compound	space group	method	remark	cell volume per atom [Å³/atom]	experiment
Sc3AlIn2N6	Cm	PBEsol	-	11.3	-
zinc-blende AlAs	-	r2SCAN+D3(BJ)	-	22.6	volume = 22.67 Å³/atom (diffraction)
In4Ga4As7P	Pm	r²SCAN	-	25.1	-
copper tin oxide (CuSnO2)	P4mm	PBE+D3(BJ)	-	15.1	-
intermetallic LaPd2In	P63/mmc	SevenNet-l3i5 (machine-learned potential)	-	22.4	volume = 21.84 Å³/atom (293 K, diffraction)
W3Mo	Cmmm	EAM (force field)	-	15.8	-
platinum bismuth antimonide (Pt4Bi3Sb5)	R3	r²SCAN	-	24.0	-
AlIn3Sb2As2	Cmm2	MACE-MPA-0 (machine-learned potential)	-	31.1	-
intermetallic WSn2	P6222	PBEsol	-	19.5	-
titanium niobium tungsten carbide (TiNb5W2C4)	Pm	PET-OMat-S (machine-learned potential)	-	13.7	-
nickel gallium antimonide (Ni2GaSb)	Pmn21	SevenNet-0 (machine-learned potential)	doubtful: it relaxed to a cell whose proportions differ from the given one's by over 8%	15.1	-
InGaNAs	P3m1	PET-OMat-S (machine-learned potential)	-	19.5	-
ordered W0.2Mo0.8	I4/m	EAM (force field)	-	15.7	-
Co3Ag3Sn2	Pmm2	PET-OMat-S (machine-learned potential)	-	16.3	-
intermetallic La2Ni2In	P4/mbm	PET-OMat-S (machine-learned potential)	-	22.7	-
HgZnTeSe	P3m1	PET-OMAD-S+D3(BJ) (machine-learned potential)	-	27.3	-